DFT results

Task: estimate the DFT (r2SCAN) result for S1 Te3 Ti1 W1 in P3̄m1 (remark: doubtful: the gap is so narrow that the bands may be crossed or inverted).
Answer: calculated minimum direct band gap 0.468 eV

Q: What does PBE+U give for Eu3 In7 Ni2 in Cmmm?
A: The a is 4.777 angstrom, the b lattice parameter is 27.33 angstrom and the unit-cell edge length c is 4.771 angstrom.

Task: estimate the Stillinger-Weber (force field) result for Cd4 S2 Te3 Zn1 in R3m.
Answer: minimum optical phonon frequency ω_min at the Γ point (imaginary modes negative) 34.13 cm^-1

Q: What does MS2 give for K1 O3 Rb1 Sn2 in R3̄m?
A: The calculated minimum direct band gap is 1.060 eV.

Task: estimate the DFT (PBEsol) result for Al1 La2 O6 Ru1 in P4/mmm (at 3 GPa).
Answer: a 3.835 angstrom, unit-cell edge length c 7.657 angstrom, ρ_calc 7.399 g/cc, average nearest-neighbor distance 2.047 angstrom, minimum first-shell coordination distance d_min of Al 1.833 angstrom and d_max from Al to its first coordination shell 1.918 angstrom

Q: What does DFT (PBEsol) give for La1 Sr1 in P6̄m2?
A: The atomic volume is 41 Å³ per atom.

Task: estimate the DFT (PBE) result for Ge1 Lu2 O7 Si1 in Pm.
Answer: mean Lu-site bond distance (CN = 7) 2.308 angstrom

Task: estimate the GFN1-xTB (tight binding) result for ordered Sn₀.₁₂₅Si₀.₃₇₅Ge₀.₅ in P3m1 (+1% biaxial strain in the (11-20) plane).
Answer: DOS within ~0.2 eV of EF 0.058 states/eV per atom, strain energy 1.853 meV atom⁻¹ and average of the two in-plane principal stresses (tension taken as positive) 1.219 GPa

Q: What does PET-OMAD-S+D3(BJ) (machine-learned potential) give for ordered Sn₀.₅Si₀.₅C in P6₃mc (-2.4% biaxial strain in the (0001) plane, other dimensions held)?
A: The minimum optical phonon frequency ω_min at the Γ point (imaginary modes negative) is 80.91 cm^-1.

Q: What does DFT (r2SCAN) give for 4H diamond (C)?
A: The bulk modulus K is 452 GPa.
Experiment gives C (diamond, Fd-3m) a bulk modulus of 444.8 GPa (single crystal, natural isotopic composition, 1.1% 13C, Brillouin scattering).

Q: What does MACE-MPA-0 (machine-learned potential) give for VPd3 in Pm-3m?
A: The atomic volume is 15 Å³ per atom.
As measured, VPd3 (I4/mmm) has a volume of 14.34 Å³/atom (diffraction).

Task: estimate the DFT-LDA result for MoFe2Al in I4/mmm (+1.5% biaxial strain in the (001) plane).
Answer: magnetic moment 0.0 μB per atom

Task: estimate the DFT-LDA result for Mg2Co3Pd3C2 in P-4m2.
Answer: DOS within ~0.2 eV of EF 0.593 states/eV per atom

Q: What does MACE-MPA-0 (machine-learned potential) give for Hf1 O8 Ta3 in P4/mmm?
A: The formation enthalpy is -2.8 eV per atom.

Task: estimate the DFT-LDA result for C1 Sn1 in P6₃mc (started as P63mc (form 1)).
Answer: calculated VBM–CBM gap 1.0 eV

Task: estimate the DFT (PBE) result for Y4Cr6Pt7 in R-3m.
Answer: largest on-site spin moment 3.160 μ_B